{"formula": "Pt2TiS3Se3", "sg": "#156", "xc": "HSE06+D3", "calculated energy band gap [eV]": 0.8}
{"formula": "La2NiCdO6", "sg": "R-3", "case": "R-3 order with 50% unlike pairs", "xc": "GGA-PBEsol", "calculated energy band gap [eV]": 1.3}
{"formula": "NiPdCoFe3", "sg": "#156", "xc": "HSE", "calculated energy band gap [eV]": 0.0}
{"formula": "MnBaAs2O8", "sg": "#12", "xc": "PBEsol+DMFT", "calculated energy band gap [eV]": 2.2}
{"formula": "SrCuSeF", "sg": "P4/nmm", "case": "+1.5% biaxial strain in the (001) plane", "xc": "HSE", "calculated energy band gap [eV]": 2.5, "observed": "SrCuSeF (P4/nmm): optical gap 2.8 eV (at an unstated temperature, by optical transmission, on a film)"}
{"formula": "ZnHg2Sb2", "sg": "#156", "case": "+1% biaxial strain in the (0001) plane", "xc": "HSE", "calculated energy band gap [eV]": 0.0}
{"formula": "Ga2CaSr2P4", "sg": "#1", "case": "+1.5% uniaxial strain along [100], other dimensions held", "xc": "r²SCAN", "calculated energy band gap [eV]": 1.5}
{"formula": "In3Cs", "sg": "#119", "case": "-1.5% uniaxial strain along [001]", "xc": "r²SCAN", "calculated energy band gap [eV]": 0.2}
{"formula": "GaAl5N5As", "sg": "#1", "case": "+2.4% biaxial strain in the (001) plane", "xc": "optB86b-vdW", "calculated energy band gap [eV]": 0.7}
{"formula": "B2 GaRu", "sg": "#221", "case": "-0.75% biaxial strain in the (001) plane", "xc": "GGA-PBEsol", "calculated energy band gap [eV]": 0.0}
{"formula": "TbNaO2", "sg": "#141", "xc": "HSE", "calculated energy band gap [eV]": 4.6}
{"formula": "CdAg2SiSTe3", "sg": "#1", "case": "P1 order with 67% unlike pairs", "xc": "HSE", "calculated energy band gap [eV]": 1.7}
{"formula": "Fe2Co", "sg": "P-3m1", "xc": "r²SCAN", "calculated energy band gap [eV]": 0.0}
{"formula": "In3Al4AsBi6", "sg": "#160", "case": "on the lattice of In3Al4AsSb6", "xc": "HSE", "calculated energy band gap [eV]": 0.0}
{"formula": "Ti2ScN3", "sg": "#164", "case": "on the lattice of ScHf2N3", "xc": "HSE03", "calculated energy band gap [eV]": 0.0}
{"formula": "HgMgCa2As4", "sg": "#119", "xc": "HSE", "calculated energy band gap [eV]": 0.0}
{"formula": "PbBa3O5", "sg": "#215", "xc": "DD-RSH-CAM", "calculated energy band gap [eV]": 2.6}
{"formula": "LaBiIn2O6", "sg": "P-6m2", "xc": "r2SCANh", "calculated energy band gap [eV]": 2.3}
{"formula": "CS2", "sg": "#194", "case": "at 1.5 GPa", "xc": "SCAN", "calculated energy band gap [eV]": 0.0}
{"formula": "BeHg3Te4", "sg": "#160", "xc": "HSE", "calculated energy band gap [eV]": 0.4}
{"formula": "C2H6Zn", "sg": "P21/c", "case": "at 1 GPa", "xc": "mTASK", "calculated energy band gap [eV]": 6.6}
{"formula": "Ba2KO6I", "sg": "#148", "xc": "HSE12s", "remark": "doubtful: the cell's symmetry or starting geometry may have kept it from a lower structure", "calculated energy band gap [eV]": 5.2}
{"formula": "ordered MoTe1.25S0.75", "sg": "#8", "xc": "HSE", "calculated energy band gap [eV]": 1.1}
{"formula": "RhHgF6", "sg": "#148", "xc": "HSE", "calculated energy band gap [eV]": 2.1}
{"formula": "PtW2Te3Se3", "sg": "R3", "xc": "LDA", "calculated energy band gap [eV]": 0.0}
{"formula": "GaSe2", "sg": "#1", "case": "+2.4% uniaxial strain along [100]", "xc": "HSE", "calculated energy band gap [eV]": 1.5}
{"formula": "CuMg2As2O8", "sg": "#2", "xc": "WC", "calculated energy band gap [eV]": 0.8}
{"formula": "ZrCaN2", "sg": "#166", "case": "on the lattice of SrZrN2", "xc": "WC", "calculated energy band gap [eV]": 0.5}
{"formula": "ZnTe", "sg": "#181", "xc": "HSE", "calculated energy band gap [eV]": 1.3, "observed": "ZnTe (cubic, F-43m): band gap 2.28 eV (300 K, direct)"}
{"formula": "Fe5BiSe4", "sg": "Immm", "xc": "HSE", "remark": "not the ground state", "calculated energy band gap [eV]": 0.0}
{"formula": "Ru2Si3", "sg": "#164", "xc": "HSE", "calculated energy band gap [eV]": 0.0, "observed": "Ru2Si3 (orthorhombic, Pbcn): band gap 1.08 eV (single crystal, from intrinsic-region resistivity, electrical resistivity)"}
{"formula": "SiO2", "sg": "#19", "case": "+2% biaxial strain in the (010) plane", "xc": "TPSSh", "calculated energy band gap [eV]": 7.0, "observed": "unstrained SiO2 (phase not stated): band gap 9.0 eV (indirect)"}